Computed values

According to LAK, NbMo (Cmm2) has a near-Fermi-level density of states (DOS, window half-width ≈ 0.2 eV) of 0.663 states/eV per atom.

According to PBEsol, LiFeNb2O6 (Pmm2) (at 8 GPa) has a near-Fermi-level density of states (DOS, window half-width ≈ 0.2 eV) of 0.393 states/eV per atom, a spin polarisation in the vicinity of the Fermi level of -88.02 % and a largest atomic spin magnetic moment of 3.182 Bohr magnetons.

At the r²SCAN level, TaWMo (Amm2) shows a near-Fermi-level density of states (DOS, window half-width ≈ 0.2 eV) of 0.443 states/eV per atom.

According to r²SCAN, Al4AsSb3 (Cmmm) (external pressure of 2 GPa) has a near-Fermi-level density of states (DOS, window half-width ≈ 0.2 eV) of 0.419 states/eV per atom.

At the PBEsol level, HfZrTi2Si4 (Pm) shows a near-Fermi-level density of states (DOS, window half-width ≈ 0.2 eV) of 0.280 states/eV per atom.

According to PBE+SOC, simple cubic Bi (Pm-3m) (at 2 GPa) has a near-Fermi-level density of states (DOS, window half-width ≈ 0.2 eV) of 0.586 states/eV per atom and a mean Fermi velocity ⟨v_F⟩ of 12.12 10⁵ m/s.

At the PBE level, Cu3FeSb2 (P4mm) shows a near-Fermi-level density of states (DOS, window half-width ≈ 0.2 eV) of 0.556 states/eV per atom, a spin polarisation in the vicinity of the Fermi level of -40.50 % and a largest atomic spin magnetic moment of 2.618 Bohr magnetons.

At the optB86b-vdW level, Ag3As (Pmm2) (biaxial ε_∥ = +1%, (001) plane) shows a near-Fermi-level density of states (DOS, window half-width ≈ 0.2 eV) of 0.314 states/eV per atom, a mean Fermi velocity ⟨v_F⟩ of 7.188 10⁵ m/s, a strain energy of 1.082 meV per atom and an avg. in-plane stress (+ = tension) of 0.971 GPa.

At the PBEsol level, Hf4AuCu (C2/m) ((001) in-plane biaxial strain of -3%, no out-of-plane cell relaxation) shows a near-Fermi-level density of states (DOS, window half-width ≈ 0.2 eV) of 0.477 states/eV per atom, a strain energy of 35.83 meV per atom and an avg. in-plane stress (+ = tension) of -10.77 GPa.

At the r2SCAN+D3(BJ) level, MgZn (R-3m) (at 5 GPa) shows a near-Fermi-level density of states (DOS, window half-width ≈ 0.2 eV) of 0.332 states/eV per atom and a mean Fermi velocity ⟨v_F⟩ of 12.40 10⁵ m/s.

According to LDA, Ge2SbGaTe5 (P3m1) (biaxial ε_∥ = -0.75%, (0001) plane) has a near-Fermi-level density of states (DOS, window half-width ≈ 0.2 eV) of 0.287 states/eV per atom, a strain energy of 0.758 meV per atom and an avg. in-plane stress (+ = tension) of -0.555 GPa.

According to LDA, PtCu4Al2 (R3m) (+1.6% uniaxial strain along [0001]) has a near-Fermi-level density of states (DOS, window half-width ≈ 0.2 eV) of 0.336 states/eV per atom.

At the r2SCAN+SOC level, ThAu2 (P6/mmm) (external pressure of 4.5 GPa) shows a near-Fermi-level density of states (DOS, window half-width ≈ 0.2 eV) of 0.524 states/eV per atom and a mean Fermi velocity ⟨v_F⟩ of 5.136 10⁵ m/s.

At the r²SCAN level, ZrTi3Si2Ge2 (Pmm2) (at 4 GPa) shows a near-Fermi-level density of states (DOS, window half-width ≈ 0.2 eV) of 0.455 states/eV per atom.

At the PBE level, TiAl3-type NbGa3 (external pressure of 10 GPa) shows a near-Fermi-level density of states (DOS, window half-width ≈ 0.2 eV) of 0.152 states/eV per atom and a mean Fermi velocity ⟨v_F⟩ of 3.645 10⁵ m/s.

At the optB88-vdW level, Ti4InAlO2 (P-6m2) (biaxial ε_∥ = -0.8%, (10-10) plane) shows a near-Fermi-level density of states (DOS, window half-width ≈ 0.2 eV) of 0.654 states/eV per atom.

According to PBEsol, CuAuGe2 (Pmn2_1) has a near-Fermi-level density of states (DOS, window half-width ≈ 0.2 eV) of 0.316 states/eV per atom.

According to LAK, AlC (P6_3/mmc) has a near-Fermi-level density of states (DOS, window half-width ≈ 0.2 eV) of 0.516 states/eV per atom and a mean Fermi velocity ⟨v_F⟩ of 5.227 10⁵ m/s.

According to r²SCAN, Fe5Ni (Cmmm) (ε_[100] = +1%, uniaxial) has a near-Fermi-level density of states (DOS, window half-width ≈ 0.2 eV) of 0.702 states/eV per atom, a spin polarisation in the vicinity of the Fermi level of -61.63 % and a largest atomic spin magnetic moment of 2.775 Bohr magnetons.

At the PBE level, L12 Fe3Pt (Pm-3m) shows a near-Fermi-level density of states (DOS, window half-width ≈ 0.2 eV) of 1.126 states/eV per atom, a mean Fermi velocity ⟨v_F⟩ of 3.178 10⁵ m/s, a spin polarisation in the vicinity of the Fermi level of -44.40 % and a largest atomic spin magnetic moment of 2.676 Bohr magnetons. In experiments on it, the ordered moment is 2.7 μB (for Fe).

At the PBEsol level, ReMoO6 (P4mm) (ε_[100] = +2%, uniaxial) shows a near-Fermi-level density of states (DOS, window half-width ≈ 0.2 eV) of 0.165 states/eV per atom and a uniaxial stress (+ tensile, − compressive) of 4.314 GPa.

According to LDA, PbGe (F-43m) (+0.75% biaxial strain in the (110) plane) has a near-Fermi-level density of states (DOS, window half-width ≈ 0.2 eV) of 0.192 states/eV per atom and a mean Fermi velocity ⟨v_F⟩ of 7.589 10⁵ m/s.

At the LDA level, a sheet of FeBr2 shows a near-Fermi-level density of states (DOS, window half-width ≈ 0.2 eV) of 0.863 states/eV per atom, a spin polarisation in the vicinity of the Fermi level of -99.99 % and a largest atomic spin magnetic moment of 3.477 Bohr magnetons.

According to r²SCAN, SrMg3 (P6_3/mmc) has a near-Fermi-level density of states (DOS, window half-width ≈ 0.2 eV) of 0.656 states/eV per atom.